InS (Pnnm, orthorhombic)
functional: PBEsol+D3
remark: doubtful: it relaxed to a cell whose proportions differ from the given one's by over 8%
calculated band-gap energy: 0.4 eV
lab value: band gap = 2.11 eV (orthorhombic, single crystal, 10 K, optical absorption)

ordered In0.8Ga0.2As (I-4, tetragonal), on the lattice of In4GaP5
functional: PBEsol0+SOC
calculated band-gap energy: 1.7 eV
lab value: In0.8Ga0.2As (alloy, F-43m): band gap = 0.51 eV (film, 300 K, direct; epitaxial single crystal on (100) GaAs, n = 1e17-1e18 cm-3, electroreflectance)